Computed values

crystal & symmetry & system & theory & remark & result & expt. \\
\hline
MgZr3N & Pmmm & - & r2SCAN+rVV10 & - & volume 19.0 Å³ per atom & - \\
In2Ga5AlN8 & P3m1 & - & revTPSS & doubtful: it includes the strain energy of another functional's geometry & energy of formation -0.39 eV per atom & - \\
HgCd3Te4 & Amm2 & - & PET-OMat-S (machine-learned potential) & - & volume 36.5 Å³ per atom & - \\
Ti2HfMo2 & R-3m & - & r2SCAN+SOC & - & volume 17.2 Å³ per atom & - \\
In4GaAs3Sb2 & R3m & external pressure of 6 GPa & DFT (PBEsol) & - & volume 26.9 Å³ per atom & - \\
SnSi4 & Imm2 & - & PET-OMat-S (machine-learned potential) & - & volume 23.0 Å³ per atom & - \\
Pb2ZnSn2S5 & R-3m & - & DFT (LDA) & doubtful: it includes the strain energy of another functional's geometry & energy of formation -0.50 eV per atom & - \\
Ta4FeCo & I422 & - & hybrid DFT (HSE06) & - & lowest optical phonon at the zone centre (negative if imaginary) -139.5 cm⁻¹ & - \\
BaSr2SiO5 & Fmmm & - & r2SCAN+D3(BJ) & doubtful & hole mass (harmonic mean over directions) 1.088 m_e & - \\
Li3PTeSe3 & Cm & biaxial ε∥ = -0.75%, (100) plane & DFT (r2SCAN) & - & lattice constant a 8.621 Å; lattice constant b 8.537 Å; lattice constant c 6.676 Å; density 3.554 g/cm³; mean distance to the nearest neighbour 2.367 Å; shortest distance from Te to its first shell of neighbours 2.460 Å & - \\
MgGeN2 (magnesium germanium nitride) & R3m & ε_[0001] = +0.5%, uniaxial & DFT (r2SCAN) & - & mean transverse strain -0.078 % & - \\
ZnAlBiS & R3m & - & DFT (PBEsol) & - & elastic constant C33 101.6 GPa; elastic constant C44 21.39 GPa; Poisson's ratio (Hill average) 0.316; longitudinal speed of sound in a polycrystal 3.779 km/s; transverse speed of sound in a polycrystal 1.959 km/s; elastic Debye temperature 221.8 K & - \\
KNa2Cu3P2 & R-3m & - & WC & doubtful: it includes the strain energy of another functional's geometry & energy of formation -0.33 eV per atom & - \\
Hg2SSe & Pmc21 & - & PET-OMat-S+D3(BJ) (machine-learned potential) & without LO-TO splitting & top optical phonon 254 cm⁻¹ & - \\
InGa2Sb3 & C222 & - & hybrid DFT (HSE06) & doubtful: it includes the strain energy of another functional's geometry & energy of formation -0.23 eV per atom & - \\
Cd3HgZn2Se6 & P3m1 & - & Stillinger-Weber (force field) & - & volume 26.0 Å³ per atom & - \\
MgCdS2 & P4/mmm & keeping the MgCdSe2 lattice & rev-vdW-DF2 & without LO-TO splitting & top optical phonon 210 cm⁻¹ & - \\
YVOSe2 & C2/m & external pressure of 10 GPa & DFT (PBEsol) & - & lowest optical phonon at the zone centre (negative if imaginary) 89.36 cm⁻¹ & - \\
Ga2NAs & P3m1 & - & DFT (PBEsol) & - & volume 16.6 Å³ per atom & - \\
LaCuP & I41md & - & HSE12s & - & volume 20.2 Å³ per atom & - \\
NbPt2 & Immm & ε_[010] = +3%, uniaxial & hybrid DFT (HSE06) & - & theoretical band gap 0.00 eV & - \\
AlSb (aluminium antimonide) & P63/mmc & - & MACE-MPA-0 (machine-learned potential) & without LO-TO splitting & top optical phonon 223 cm⁻¹ & AlSb (F-43m): highest zone-centre phonon = 319 cm⁻¹ (infrared reststrahlen reflectivity) \\
body-centered cubic aluminium & - & - & HSEsol & - & theoretical band gap 0.00 eV & Al (Fm-3m): band gap = 0 eV (a metal, no gap) \\
Ca3GaO & Pm-3m & +0.8% biaxial strain in the (001) plane & hybrid DFT (HSE06) & doubtful: the k-mesh, or the interpolation on it, may be too coarse; without LO-TO splitting & top optical phonon 299 cm⁻¹ & - \\
NiCu2 & I4/mmm & ε_[110] = -1.6%, uniaxial & DFT (PBEsol) & - & density of states within about 0.2 eV of the Fermi level 0.662 states/eV per atom; mean Fermi velocity 4.495 10⁵ m/s; energy relative to the unstrained cell 0.782 meV/atom; uniaxial stress, positive in tension -1.502 GPa & - \\
In5AlP4As2 & P3m1 & - & GW (G0W0 from HSE06) & - & theoretical smallest direct gap 1.410 eV & - \\
GaAl3Sb3As & Pmm2 & biaxial ε∥ = +1.5%, (100) plane & DFT (LDA) & - & theoretical band gap 0.28 eV & - \\
CdInAsS & R3m & ε_[0001] = +0.75%, uniaxial & DFT (LDA) & - & theoretical band gap 0.00 eV & - \\
Ir2Si & P-62m & - & PET-OMat-S (machine-learned potential) & - & elastic constant C11 229.6 GPa; elastic constant C12 352.8 GPa; elastic constant C13 175.4 GPa; elastic constant C33 326.6 GPa; elastic constant C44 105.7 GPa & - \\
SnGe3O4 & P1 & biaxial ε∥ = +1.5%, (001) plane & rVV10 & without LO-TO splitting & top optical phonon 530 cm⁻¹ & - \\
Mn2FePd & Pmm2 & at 4 GPa & DFT (PBEsol) & doubtful & density of states within about 0.2 eV of the Fermi level 1.068 states/eV per atom; mean Fermi velocity 2.624 10⁵ m/s; spin polarisation near the Fermi level 14.72 %; largest spin moment on one atom 2.109 μB & - \\
RbCa2O6At & R-3 & - & DFT (LDA) & doubtful & hole mass (harmonic mean over directions) 3.838 m_e & - \\